DFT results

We ran r2SCAN+U+rVV10 on CsVMoCl6 [P3m1] and found that its average volume per atom is 30.8 Å³/atom.

When LaTiO3Cl [C2/m] is calculated with r2SCANh, the average volume per atom is 16.5 Å³/atom.

In experiments on Bi2O3 (β (tetragonal)), the Young's modulus is 90 GPa (490 nm film on fused quartz, (021) oriented, nanoindentation). We ran r2SCAN+rVV10 on Bi2O3 [P-3m1] and found that its G-modulus is 34 GPa and its Young modulus is 94 GPa.

When BaBeF4 [I4_1/a] is calculated with GW (G0W0@r2SCAN), the calculated bandgap is 12.14 eV.

We ran DFT-r2SCAN on CsCu3Se2 [P-3m1] and found that its theoretical density is 4.49 g/cm³, its decomposition energy (negative if stable) is 28 meV per atom and its cohesive energy Ec is 3.42 eV atom⁻¹.

Measurements on Cu3NbSe4 (P-43m) find a band gap of 2.14 eV (powder, optical absorption). When sulvanite Cu3NbSe4 [P-43m] is calculated with DFT-HSE06, the calculated bandgap is 2.20 eV.

We ran DFT-r2SCAN on ordered Sr0.5Ca0.5F2 [P2_1/m] and found that its net magnetization is 0.00 μB per atom.

When Sr2Ni3 [P-3m1] is calculated with DFT-r2SCAN, the average volume per atom is 25.0 Å³/atom.